Simulation summary

monoclinic Li$_6$YLuAs$_4$ (space group C2/m, no. 12), ε$_{biax}$ = +3% in the (100) plane / PET-OMat-S (machine-learned potential) (remark: without LO-TO splitting) / highest Γ-point phonon frequency 417 cm⁻¹
tetragonal Mg$_2$YPd$_3$ (space group P4/mmm, no. 123) / OFR2 / enthalpy of formation -0.7 eV per atom
hexagonal FeNiSb (space group P-62m, no. 189) / SevenNet-0 (machine-learned potential) (remark: not the ground state) / enthalpy of formation 0.1 eV per atom
orthorhombic ordered Si$_{0.5}$Sn$_{0.5}$ (space group Imm2, no. 44), at 4 gigapascals / HSE06 hybrid DFT / theoretical minimum vertical band gap 0.568 eV
hexagonal Cu$_3$Sn (space group P6$_3$/mmc, no. 194), ε$_{biax}$ = -1% in the (0001) plane / WC (remark: doubtful) / DOS within ~0.2 eV of E$_F$ 0.291 states/eV per atom
hcp ruthenium, under uniaxial strain of +2% in the [1-100] direction / PET-MAD-S 1.6 (machine-learned potential) / atomic volume 14 Å3/atom [lab value: unstrained Ru (P63/mmc): volume = 13.57 Å³/atom (diffraction)]
trigonal Al$_3$NP$_2$ (space group P3m1, no. 156), at 5 gigapascals / PET-MAD-S 1.6+D3(BJ) (machine-learned potential) / atomic volume 16 Å3/atom
MoCoAl2 (space group P4/mmm) / r2SCAN meta-GGA (remark: not the ground state; doubtful) / atomic volume 13 Å3/atom
rhombohedral CaMnF$_6$ (space group R-3m, no. 166) / N12 / wavenumber of the lowest-lying optical phonon at the Brillouin zone centre (negative if imaginary) -56.04 cm⁻¹
rhombohedral NiZrO$_3$ (space group R-3, no. 148), (10-10) biaxial strain, ε$_∥$ = +1.5%, ε$_⊥$ = 0 / DFT-LDA / magnetic moment per atom 0.4 μB per atom
monoclinic Sr$_2$LaHfO$_6$ (space group C2/m, no. 12) / r2SCAN meta-GGA / average bond length from Sr to its 5 closest atoms 2.556 Å
orthorhombic Zr$_2$AuCu (space group Cmmm, no. 65) / PET-OMat-S (machine-learned potential) / bulk modulus K 117 GPa
tetragonal V$_5$Cr (space group P4/mmm, no. 123) / HSE06 hybrid DFT / DOS within ~0.2 eV of E$_F$ 1.084 states/eV per atom
hexagonal LaPtP (space group P-6m2, no. 187) / PET-OMAD-S (machine-learned potential) / bulk modulus K 125 GPa
tetragonal MgBe$_4$SSe$_4$ (space group I-4m2, no. 119) / HSE06 hybrid DFT / crystallographic density D$_x$ 3.753 g/cm3 / avg. NN distance r$_{NN}$ 2.241 Å / unit cell dimension a 3.676 Å / cell length c 26.73 Å / ⟨d$_{NN}$⟩ (Mg site, 4-fold coordination) 2.516 Å
orthorhombic CaCdZn$_2$S$_4$ (space group Amm2, no. 38) / DFT (PBEsol) / transverse elastic wave velocity in the polycrystal 1.769 km s⁻¹ / Debye temperature Θ$_D$ from the average sound velocity 210.1 K
rhombohedral Mo$_4$Pt (space group R-3m, no. 166) / HSE06 hybrid DFT / DOS within ~0.2 eV of E$_F$ 0.597 states/eV per atom
rhombohedral NiAu$_2$In$_4$ (space group R-3m, no. 166) / HSE06 hybrid DFT / wavenumber of the lowest-lying optical phonon at the Brillouin zone centre (negative if imaginary) 55.93 cm⁻¹
rhombohedral SbInSe$_2$ (space group R-3m, no. 166) / PET-OMAD-S (machine-learned potential) / Voigt–Reuss–Hill shear modulus 18.21 GPa / VRH Young's modulus 48.52 GPa / C11 70.92 GPa / C12 30.33 GPa / C13 42.56 GPa / C33 62.08 GPa
tetragonal Ba$_2$HfSe$_4$ (space group I4/mmm, no. 139) / r2SCAN meta-GGA / atomic volume 31 Å3/atom
orthorhombic Cd$_2$Zn$_3$Se$_4$Te (space group Imm2, no. 44) / r2SCAN meta-GGA / wavenumber of the lowest-lying optical phonon at the Brillouin zone centre (negative if imaginary) 33.82 cm⁻¹
rhombohedral Ga$_3$AlBN$_5$ (space group R3m, no. 160) / DFT (PBEsol) / atomic volume 10 Å3/atom
MgIn3O (space group Pm-3m) / DFT (PBEsol) / atomic volume 22 Å3/atom
LaCN2Br (space group P21/m), on the lattice of LaCN2Cl / DFT (PBEsol) / theoretical energy gap 3.2 eV
monoclinic ordered Sn$_{0.375}$Ge$_{0.625}$ (space group Cm, no. 8), ε$_{biax}$ = +1% in the (001) plane / MACE-MPA-0 (machine-learned potential) / strain-induced change in total energy 1.435 meV/atom / avg. in-plane stress (+ = tension) 0.820 GPa
cubic K$_2$LiGaF$_6$ (space group Fm-3m, no. 225), same cell size and shape as K$_2$LiAlF$_6$ / r2SCANh / theoretical energy gap 8.9 eV
orthorhombic MgZn$_2$Te$_3$ (space group Pmn2$_1$, no. 31) / PET-MAD-S 1.6 (machine-learned potential) / direction-averaged lattice contribution to the thermal conductivity at 300 K 13.80 W/(m K) / average lattice thermal conductivity of the isotopically pure crystal at 300 K 14.30 W/(m K)
tetragonal RbInS$_2$ (space group I4/mcm, no. 140) / r2SCAN meta-GGA / crystallographic density D$_x$ 3.966 g/cm3 / avg. NN distance r$_{NN}$ 2.726 Å / unit cell dimension a 8.074 Å / cell length c 6.792 Å / ⟨d$_{NN}$⟩ (Rb site, 10-fold coordination) 3.458 Å
tetragonal Ag$_2$AuIn (space group P4/mmm, no. 123) / r2SCAN meta-GGA / wavenumber of the lowest-lying optical phonon at the Brillouin zone centre (negative if imaginary) 65.89 cm⁻¹
monoclinic MgZnCd$_2$Te$_4$ (space group Pm, no. 6) / LDA+U / directionally averaged hole effective mass (harmonic mean) 0.253 m_e / Voigt–Reuss–Hill shear modulus 15.73 GPa / VRH Young's modulus 42.31 GPa / maximum zone-centre vibrational frequency of the computational cell 264.1 cm⁻¹ / energy of mixing ΔE$_{mix}$ (reference states: MgCdTe$_2$ and ZnCdTe$_2$, both in space group Pmc21) 5.407 meV/atom / Poisson's ratio (Voigt–Reuss–Hill average) 0.345
tetragonal V$_2$Mo (space group I4/mmm, no. 139) / r2SCAN+SOC / atomic volume 14 Å3/atom
rhombohedral CdInGaSiO$_6$ (space group R3, no. 146) / MACE-MPA-0 (machine-learned potential) / Voigt–Reuss–Hill shear modulus 68.29 GPa / VRH Young's modulus 180.7 GPa / C11 303.2 GPa / C12 146.2 GPa / C13 92.68 GPa / C33 274.5 GPa